DFT results

Formula; Symmetry; Case; experiment; Functional; Remark; Calculated band gap E_g [eV]
NaBiHf2O6; Imm2; +2% uniaxial strain along [001]; -; evGW0@PBEsol; -; 4.5
Na2H2ClF3; Pm; +3% biaxial strain in the (001) plane; -; rev-vdW-DF2; -; 4.6
tetragonal K4Na4SOSe2; I4mm; -; -; r2SCAN; -; 2.4
CrB-type niobium monoboride; -; +1.5% biaxial strain in the (010) plane; unstrained NbB (Cmcm): band gap 0 eV (a metal, no gap); r²SCAN+SOC; -; 0.0
fluorite-type cobalt disilicide; -; -; -; revTPSS; -; 0.0
tetragonal CdFe2SiP; I4mm; -; -; r²SCAN-L; -; 0.0
AgGaGeSe4; I-4; -; Ag0.5Ga0.5Ge0.5Se2 (alloy, I-42d): band gap 2.01 eV (UV-Vis diffuse reflectance); evGW0@r²SCAN; -; 2.4
tetragonal Ta6Zn2AlIn3; I4mm; -; -; HSE06; -; 0.0
cubic Ti3AlN; Pm-3m; -; -; HISS; -; 0.0
orthorhombic PbCdSn2Te2Se2; Pmmm; -; -; HSE06; -; 0.0
MgCd2F6; P-31m; -; -; LDA; -; 3.4
SnSSe; I212121; on the lattice of GeSSe; SnSSe (alloy, P-3m1): band gap 1.59 eV (nanostructure, diffuse reflectance); r2SCAN; -; 1.8
YZnGa5; P4/mmm; -; -; HSE06; -; 0.0
tetragonal Hf2TiC3; I4/mmm; on the lattice of Ta2TiC3; -; LDA; -; 0.0
orthorhombic La2NiZn; Amm2; at 1.5 GPa; -; r2SCAN; -; 0.0
Ga7P2As2Sb3; I-4m2; -; -; AM05; doubtful: the gap is so narrow that the bands may be crossed or inverted; 0.1
Cd2HgSTe2; Imm2; -; -; HSE06; -; 0.9
monoclinic Hf4NbVC6; C2/m; -; -; HSE06; -; 0.0
A15 Ta3Sn; -; -3.6% biaxial strain in the (001) plane, other dimensions held; unstrained Ta3Sn (A15, Pm-3n): band gap 0 eV (a metal, no gap); HSE06; -; 0.0
triclinic Pb3SiGe8; P1; -; -; AM05; -; 0.0
Pb5CdS6; C2/m; -; -; LDA; -; 0.7
CaAg2Ge2; I4/mmm; -2% uniaxial strain along [110]; -; OFR2; -; 0.0
2H beta-CuCNS; -; -0.5% biaxial strain in the (10-10) plane; unstrained CuCNS (P63mc): band gap 3.6 eV; PBEsol; -; 1.9
orthorhombic HfPd; Pmma; -; -; r²SCAN+SOC; -; 0.0
NiFeS2; P-4m2; -; -; HSE06; doubtful; 1.1
orthorhombic PdAg5; Cmmm; +0.8% biaxial strain in the (100) plane; -; HSE06; -; 0.0
hexagonal YPt6B2; P6/mmm; -; -; vdW-DF-cx; -; 0.0
monoclinic Fr2CsI3Cl6; C2/m; -; -; HSE06; -; 3.6
rhombohedral In5Ga2P5As2; R3m; at 1 GPa; -; GW (G0W0@PBE); -; 0.9
Cs2SrH4; I4/mmm; -; -; sX-LDA; -; 3.1
cubic CuAt; F-43m; -; -; HISS; -; 1.8
Fr2LuInI6; Fm-3m; -; -; DD-r²SCANH+SOC; -; 4.0